[DFT-PBEsol] zinc-blende BAs, +2% uniaxial strain along [001]: average volume per atom = 14 A^3/atom; vs lab value: unstrained BAs (F-43m): volume 13.63 Å³/atom (diffraction)
[LAK] Ti₄Mo (No. 166): average volume per atom = 17 A^3/atom
[PET-MAD-S 1.6 (machine-learned potential)] RaSrF₂ (No. 166): average volume per atom = 31 A^3/atom
[DFT-PBEsol] InGa₂SbAs₂ (No. 8): computed bandgap energy = 0.0 eV
[DFT-PBEsol] Zr4Mo4Al3Ga (Amm2), -2.4% biaxial strain in the (001) plane (remark: doubtful): E_strained − E_unstrained = 19.38 meV per atom
[PET-OMat-S (machine-learned potential)] MgV₂O₆ (No. 12), -2.4% biaxial strain in the (010) plane: average volume per atom = 13 A^3/atom; vs lab value: unstrained MgV2O6 (C2/m): volume 11.28 Å³/atom (diffraction)
[DFT-PBEsol] LuAl₂Ga₂N₅ (No. 160): hole conductivity effective mass (directional harmonic mean) = 0.693 m_e
[PBEsol+DMFT] NbPdGa (No. 107): largest screened d-shell local moment in the paramagnetic phase = 0.086 μB, largest instantaneous d-shell magnetic moment = 1.742 μB, quasi-particle mass in units of the bare band mass = 1.087
[DFT-HSE06] Cs2NbF4 (I4/mmm): electronic density of states near the Fermi level (within about 0.2 eV) = 0.671 states/eV per atom
[DFT-HSE06] Sr₂GaSi (No. 38): average volume per atom = 30 A^3/atom
[DFT-PBEsol] InGa₅P₅Sb (No. 156), +2.4% biaxial strain in the (0001) plane, other dimensions held: E_strained − E_unstrained = 13.48 meV per atom, average in-plane stress (σ_xx + σ_yy)/2 (tensile > 0) = 3.827 GPa
[r2SCANh] InAl4P4Sb (R3m): computed bandgap energy = 1.0 eV